Computed values

- In2O3 in Pnma: PBEsol formation energy -1.5 eV per atom [expt.: In2O3 (cubic, Ia-3): formation enthalpy = -925.79 kJ/mol (298.15 K)]
- Mg2CuHgO4 in R3m: LDA (remark: doubtful: it includes the strain energy of another functional's geometry) formation energy -1.8 eV per atom
- Ga2AlBSb4 in Cm: MACE-MPA-0 (machine-learned potential) formation energy 0.1 eV per atom
- GaSe in P-6m2: PBE+D3(BJ) formation energy -0.6 eV per atom [expt.: formation enthalpy = -159 kJ/mol (298 K)]
- PbSi in P6_3mc: PBEsol (remark: doubtful: it includes the strain energy of another functional's geometry) formation energy 0.5 eV per atom
- Mg3ZnSe4 in Pm-3m: SevenNet-l3i5 (machine-learned potential) formation energy -1.0 eV per atom
- LaMnAl4 in Pmma: PBE formation energy -0.4 eV per atom
- RuPd2Ni3Si3 in Amm2: PET-OMat-S (machine-learned potential) formation energy -0.6 eV per atom
- MnAlF5 in Cmcm, in the ferromagnetic phase: PBEsol formation energy -2.9 eV per atom
- InGaS2 in R3m: LDA formation energy -0.7 eV per atom
- PdMnSi in P-62m: r2SCAN+rVV10 (remark: doubtful: it includes the strain energy of another functional's geometry) formation energy -0.4 eV per atom
- Ta4Ge3C in P-43m: LAK (remark: doubtful: it includes the strain energy of another functional's geometry) formation energy 0.7 eV per atom
- AuAg2 in I4/mmm: PBE (remark: doubtful: it includes the strain energy of another functional's geometry) formation energy 0.0 eV per atom
- BaSrZr2O6 in P4/mmm: LAK (remark: doubtful: it includes the strain energy of another functional's geometry) formation energy -3.6 eV per atom
- Ba3SrO2Cl4 in Cm: PBE formation energy -2.6 eV per atom
- Ge3N4 in I-43d: PBEsol formation energy -0.1 eV per atom [expt.: Ge3N4 (phase not stated): formation enthalpy = -15.1 kcal/mol (298 K)]
- Tl2Zn3N2Te in P6/mmm: LDA formation energy 0.1 eV per atom
- Ti3Ni3SiGe2 in P-62m: r2SCAN formation energy -0.7 eV per atom
- LuHf2Zr in Pmm2: WC formation energy 0.0 eV per atom
- AuC6 in P6/mmm: PET-OMAD-S (machine-learned potential) formation energy 0.4 eV per atom
- Ta2NbMo2C5 in I4/mmm: PET-MAD-S 1.6 (machine-learned potential) formation energy -0.4 eV per atom
- WSeTe in R3m: LDA formation energy -0.3 eV per atom
- Pt2CuHg in Fm-3m: PBEsol formation energy 0.0 eV per atom
- HfMoCN in Pm: PET-OMat-S (machine-learned potential) formation energy -0.6 eV per atom
- YTaO4 in P-4m2: PBEsol formation energy -3.2 eV per atom [expt.: YTaO4 (M' monoclinic, P2/c): formation enthalpy = -2067 kJ/mol (powder, 298 K, oxide melt solution calorimetry with literature oxide enthalpies)]
- TiTaNbSi6 in P2: r2SCAN formation energy -0.5 eV per atom
- Sm7V6Al7 in P-3m1: PBE formation energy -0.1 eV per atom
- Mg2ZnO3 in P3m1, P3m1 ordering, 33% unlike pairs: MACE-MPA-0 (machine-learned potential) formation energy -2.4 eV per atom
- K2W3O9 in P-3m1: PBE (remark: doubtful: it includes the strain energy of another functional's geometry) formation energy -2.2 eV per atom
- Ba2AlVO6 in P4/mmm: PBE formation energy -2.7 eV per atom
- Pb3Ti2SiO9 in P4/mmm: PBEsol formation energy -2.3 eV per atom
- Ni3Pd3Sn2 in Pmm2: PBE formation energy -0.3 eV per atom